| Crystal | Space group | Case | Theory | Volume per atom [Å³ per atom] | expt. |
|---|---|---|---|---|---|
| V2Ni3Ge | P63/mmc | - | r2SCAN meta-GGA | 12.1 | - |
| SrCdBiH | P3m1, trigonal | - | r2SCAN meta-GGA | 25.2 | - |
| thallic phosphate | Cmcm, orthorhombic | - | DFT (PBE) | 13.8 | volume = 12.73 Å³/atom (diffraction) |
| K₂Mn₄SnTe₃ | Amm2, orthorhombic | - | r2SCAN meta-GGA | 29.6 | - |
| Li4TiS4 | I222 | no spin | r2SCAN+rVV10 | 19.5 | - |
| LiYTe₂ | C2/m, monoclinic | - | HSE06 hybrid DFT | 31.0 | - |
| LiMn₂O₂(AsO₄) | P1̄, triclinic | - | r2SCAN+U | 10.8 | - |
| LiBaSb | P6₃/mmc, hexagonal | - | DFT (PBE) | 32.1 | volume = 31.22 Å³/atom (293 K, diffraction) |